Calculated properties

1. tetragonal V$_2$MoSi$_2$ (No. 127): PET-OMat-S (machine-learned potential) V/N 13.6 Å^3/atom
2. rhombohedral Ba$_2$LuBiO$_6$ (No. 148): sX-LDA calculated smallest valence-to-conduction band gap at the same k-point 3.542 eV
3. Nb2TiMo (P4/mmm): PET-OMat-S (machine-learned potential) modulus of rigidity (Hill average) 26.60 GPa, Hill-averaged Young's modulus 75.58 GPa, C11 250.8 GPa, C12 126.9 GPa, C13 118.1 GPa, C33 209.4 GPa
4. tetragonal Ti$_3$Mo$_5$ (No. 123), biaxially strained by +2.4% in the (110) plane, cell otherwise fixed: LDA calculated electronic band gap 0.00 eV
5. RuNiCo6 (Pmm2): BEEF-vdW DOS near E$_F$ (about ±0.2 eV) 1.051 states/eV per atom, spin polarization near the Fermi level -28.84 %, maximum local spin moment 1.648 Bohr magnetons
6. orthorhombic TiRuCu (No. 63): RPA@r2SCAN (remark: doubtful: it includes the strain energy of another functional's geometry) formation energy -0.33 eV per atom
7. Ta3V3N10 (Amm2), +1% biaxial strain in the (001) plane, other dimensions held: PBEsol conduction-band effective mass 0.56 m_e
8. tetragonal Ti$_4$W$_5$ (No. 139): rev-vdW-DF2 DOS near E$_F$ (about ±0.2 eV) 1.277 states/eV per atom
9. orthorhombic Pb$_2$Zn$_3$S$_2$Se$_3$ (No. 44): PET-OMat-S (machine-learned potential) V/N 27.6 Å^3/atom
10. palmierite-type Sr$_3$V$_2$O$_8$: PBEsol (remark: doubtful) hole eff. mass (directional harmonic avg.) 2.015 m_e
11. monoclinic YSc$_2$AlN$_4$ (No. 8): HSE06 calculated electronic band gap 1.45 eV
12. orthorhombic CdZnTe$_2$ (No. 33): BLYP+D3(BJ) hole eff. mass (directional harmonic avg.) 0.194 m_e
13. orthorhombic W$_3$Mo$_4$ (No. 42), -1.6% uniaxial deformation along [001]: EAM (force field) V/N 15.7 Å^3/atom
14. rhombohedral GaAl$_2$B$_2$As$_5$ (No. 160): r²SCAN calculated electronic band gap 0.49 eV
15. cubic AuCu$_7$ (No. 225): HSE06 calculated electronic band gap 0.00 eV
16. C12H12Cl4CuN2 (P-1): N12 net magnetic moment μ 0.03 μB per atom
17. tetragonal ZrIrGa$_5$ (No. 123), ε$_{biax}$ = +1% in the (001) plane: MACE-MPA-0 (machine-learned potential) V/N 17.5 Å^3/atom
18. rhombohedral Ti$_4$C$_3$ (No. 166): HSE06 DOS near E$_F$ (about ±0.2 eV) 0.322 states/eV per atom
19. Pd5Cu4 (I4/mmm), +1% biaxial strain in the (100) plane: PBEsol V/N 13.4 Å^3/atom
20. C8H6N2O2S4 (P-1): HSE06+D3(BJ) calculated electronic band gap 1.93 eV
21. CaYB2Se6 (R-3): r²SCAN (remark: doubtful: the average over energy may be far from the value at the Fermi level itself, and can even change the other way) DOS near E$_F$ (about ±0.2 eV) 0.707 states/eV per atom
22. orthorhombic Hf$_3$NbO$_8$ (No. 65), uniaxial [001] strain of +2%, laterally clamped: r²SCAN nearest-neighbor distance averaged over all atoms 2.182 angstrom, minimum first-shell distance around Nb 2.177 angstrom, longest Nb bond length in the first coordination shell 2.190 angstrom
23. monoclinic YScAl$_4$N$_6$ (No. 6), +2.4% uniaxial deformation along [001]: PBEsol longest Al bond length in the first coordination shell 2.301 angstrom, average transverse strain -0.338 %
24. hexagonal Co$_6$BGe$_2$ (No. 189): PET-OMat-S (machine-learned potential) bulk modulus B$_0$ 189 GPa
25. tetragonal GeZrO$_3$ (No. 99): r²SCAN V/N 14.0 Å^3/atom
26. tetragonal Ir$_2$Al$_3$ (No. 139): WC V/N 13.9 Å^3/atom
27. trigonal Al$_3$P$_2$As (No. 156): r2SCAN+D3(BJ) conduction-band effective mass 0.32 m_e
28. orthorhombic SO$_2$ (No. 41): HSE06+D3 a 6.099 angstrom, length of lattice vector b 5.955 angstrom, c-axis lattice parameter 6.275 angstrom, mass per unit volume 1.867 g/cm³, nearest-neighbor distance averaged over all atoms 1.423 angstrom, minimum first-shell distance around S 1.423 angstrom [lab value: a = 6.07, b = 5.94, c = 6.14 Å (143 K, diffraction, on the paper's own axes); SO2 (phase not stated): density 1.9 g/cm³]
29. CdZn5S6 (R3), +4.5% uniaxial strain along [11-20]: HSE06 calculated smallest valence-to-conduction band gap at the same k-point 2.907 eV, E(ε) − E(0) 10.48 meV/atom, applied uniaxial stress (σ > 0 for tension) 3.786 GPa
30. CaAuSb (P63mc), +1.6% biaxial strain in the (10-10) plane: r2SCAN-L (remark: doubtful: the average over energy may be far from the value at the Fermi level itself, and can even change the other way) DOS near E$_F$ (about ±0.2 eV) 0.041 states/eV per atom
31. antiperovskite Ti$_3$InN, ε$_{biax}$ = -2.4% in the (111) plane: mBEEF V/N 14.3 Å^3/atom
32. HfMoSn2S8 (C2/m): PBEsol DOS near E$_F$ (about ±0.4 eV) 0.455 states/eV per atom